DFT results

When KMgN3O6 [R3] is calculated with TASK (remark: doubtful), the hole mass (harmonic mean over directions) is 3.593 m_e. When LiGaSSe [I212121] (-1% biaxial strain in the (010) plane) is calculated with SevenNet-0 (machine-learned potential), the lowest optical phonon at the zone centre (negative if imaginary) is 81.66 cm⁻¹. We ran DFT (r2SCAN) on TeO3 [P6322] and found that its volume is 10.9 Å³/atom. Experiment gives TeO3 (R-3c) a volume of 11.35 Å³/atom (diffraction). We ran AM05 on ZrInAgSe<sub>3</sub> [P2<sub>1</sub>/m] (remark: doubtful) and found that its mean electron effective mass is 1.39 m_e. We ran DFT-PBEsol on Rh<sub>2</sub>Re [Immm] and found that its density of states within about 0.2 eV of the Fermi level is 0.895 states/eV per atom, its mean Fermi velocity is 4.512 10⁵ m/s, its shear modulus (Hill average) is 193.1 GPa, its Young's modulus (Hill average) is 486.8 GPa, its Poisson's ratio (Hill average) is 0.261 and its longitudinal speed of sound in a polycrystal is 6.149 km/s. We ran DFT (LDA) on HgZn7S6Te2 [P3m1] and found that its calculated band gap is 0.00 eV. We ran MACE-MPA-0 (machine-learned potential) on NbTiGe [I4/mmm] (remark: without LO-TO splitting) and found that its highest zone-center phonon frequency is 330 cm-1. When Pd<sub>8</sub>Pt<sub>2</sub>NbTa [C2/m] (+4.5% [100] uniaxial strain, lateral dimensions fixed) is calculated with r²SCAN+SOC, the density of states within about 0.4 eV of the Fermi level is 0.601 states/eV per atom. We ran vdW-DF3-opt2 on Nb<sub>6</sub>TiZr<sub>2</sub> [Fmmm] and found that its calculated band gap is 0.00 eV. When Hg<sub>4</sub>S<sub>2</sub>SeTe [I-4] is calculated with PET-MAD-S 1.6 (machine-learned potential), the formation energy is -0.22 eV/atom. We ran HSE12s on Al<sub>2</sub>BPAs<sub>2</sub> [P3m1] ((0001)-plane biaxial strain: -0.5%) and found that its calculated smallest direct gap is 1.126 eV. We ran vdW-DF2 on berndtite (tin disulfide) [P-3m1] (+1.6% uniaxial strain parallel to [11-20]) and found that its calculated band gap is 0.36 eV. In experiments on unstrained SnS2 (P-3m1), the band gap is 2.28 eV (single crystal, XPS and inverse photoemission). We ran RS-DDH on NaBiTi2O6 [Pmm2] and found that its calculated smallest direct gap is 5.239 eV. As measured, Na0.5Bi0.5TiO3 (alloy, R3c) has an optical gap of 3.03 eV (ceramic, UV-visible). When CdBeO<sub>2</sub> [I-42d] is calculated with hybrid DFT (HSE06), the calculated band gap is 2.89 eV. When B2 rhodium aluminide [Pm-3m] ((110)-plane biaxial strain: -1%) is calculated with CHGNet 0.3.0 (machine-learned potential), the lowest optical phonon at the zone centre (negative if imaginary) is 123.0 cm⁻¹. We ran r²SCAN+rVV10 on MgGe<sub>3</sub>O<sub>4</sub> [I4mm] and found that its formation energy is -1.47 eV/atom. We ran DFT (r2SCAN) on CuAu<sub>2</sub>SbSe<sub>4</sub> [I-42m] (at 0.5 gigapascals) (remark: without LO-TO splitting) and found that its highest zone-center phonon frequency is 188 cm-1. When Nb<sub>2</sub>LuLaS<sub>8</sub> [I-4] is calculated with DFT-PBEsol (remark: doubtful: the cell and its end members may not have kept one structure), the energy of mixing from LaNbS4 and LuNbS4 in the I41/a structure is 8.708 meV/atom. We ran DFT (r2SCAN) on Sr<sub>4</sub>Sb<sub>2</sub>O [I4mm] (+2% uniaxial strain parallel to [001]) and found that its static dielectric constant is 18.5. When MgSc2SiO6 [R-3] is calculated with DFT (r2SCAN), the volume is 9.8 Å³/atom. We ran WC on Cd<sub>2</sub>MgSeSTe [Cm] and found that its mean electron effective mass is 0.11 m_e. We ran WC on InCoSc<sub>2</sub> [P4/mmm] ((100)-plane biaxial strain: -1%) and found that its net magnetic moment is 0.18 μB/atom. We ran hybrid DFT (HSE06) on CdK<sub>2</sub>SiTe<sub>4</sub> [I-42m] and found that its volume is 34.0 Å³/atom. We ran vdW-DF on Mg<sub>2</sub>SiTe<sub>2</sub>Se<sub>2</sub> [Fmm2] and found that its transverse speed of sound in a polycrystal is 1.825 km/s and its elastic Debye temperature is 189.7 K.